Simulation summary

PET-OMAD-S (machine-learned potential) run on Sn5C7Si4 in P3m1 finished: cell volume per atom = 14.6 Å3/atom
WC run on HfWO₅ in Pmma finished: cell volume per atom = 12.5 Å3/atom
PET-OMat-S (machine-learned potential) run on Cd₂AsCl in R3m finished: cell volume per atom = 31.3 Å3/atom
PET-OMat-S+D3(BJ) (machine-learned potential) run on Sn₅Ge₆Si₃ in R3m, -0.5% biaxial strain parallel to (0001) finished: cell volume per atom = 26.3 Å3/atom
PET-OMat-S (machine-learned potential) run on Cd₈S₇Se in P3m1 finished: cell volume per atom = 26.6 Å3/atom
PBEsol+U run on Ba₂TiSnO₆ in Fm3̄m finished: cell volume per atom = 13.3 Å3/atom
PET-OMat-S (machine-learned potential) run on SrMnSbF in P4/nmm, +1.5% biaxial strain parallel to (001) (remark: doubtful: it relaxed to a cell whose proportions differ from the given one's by over 8%) finished: cell volume per atom = 24.2 Å3/atom
PBE+D3(BJ) run on Bi₂O₂Se in R3̄m finished: cell volume per atom = 20.2 Å3/atom; vs experiment: Bi2O2Se (I4/mmm): volume 18.49 Å³/atom (diffraction)
DFT-PBE run on KLaRuO₄ in I4mm finished: cell volume per atom = 13.9 Å3/atom
DFT-r2SCAN run on SnPbTe₂ in P4/nmm finished: cell volume per atom = 33.5 Å3/atom
PET-OMAD-S (machine-learned potential) run on GeSi₃ in Pmma finished: cell volume per atom = 20.6 Å3/atom
DFT-PBEsol run on CuCo₆Ni in Pm finished: cell volume per atom = 10.5 Å3/atom